Simulation summary

- NaCu4GaO4 (I41/a): r²SCAN enthalpy of formation -0.98 eV/atom
- HfAuGa (P-6m2): r²SCAN magnetic moment 0.00 μB per atom
- Ra2BaTeO6 (Fm-3m): HSE mean atomic volume 17.5 Å^3/atom
- Cs2MgNiO4 (I-4): r2SCAN+U mean atomic volume 18.5 Å^3/atom
- lead orthosilicate (P-421m): GGA-PBE mean atomic volume 17.2 Å^3/atom [measured: Pb2SiO4 (C2): volume 16.01 Å³/atom (diffraction)]
- lanthanum lutetium oxide (C2/m): HSE theoretical Eg 5.41 eV [measured: LaLuO3 (Pnma): optical gap 5.6 eV (at an unstated temperature, on a single crystal)]
- Eu2GeSe4 (P21): r²SCAN crystal density 5.87 g/cc, formation energy with respect to competing phases 13 meV per atom, atomization energy per atom 4.08 eV/atom [measured: density 5.86 g/cm³ (α, monoclinic, powder, 296 K, calculated from X-ray cell)]
- koutekite (Cu5As2): r²SCAN magnetic moment 0.00 μB per atom
- scheelite-type lead tungstate (I41/a): r²SCAN crystal density 8.36 g/cc, formation energy with respect to competing phases -66 meV per atom, atomization energy per atom 5.78 eV/atom [measured: density 8.23 g/cm³ (scheelite, single crystal, X-ray density, X-ray diffraction)]
- Y2OsIr3B4 (C2): r²SCAN magnetic moment 0.00 μB per atom
- Cs3Co2O5 (Cm): r2SCAN+U magnetic moment 0.00 μB per atom
- Fe2VO4F2 (P21): r2SCAN+U highest magnetic moment on any atom 3.93 Bohr magnetons, magnetization 0.12 T, ferromagnetic stabilization energy relative to the lowest competing magnetic order -124.2 meV per magnetic atom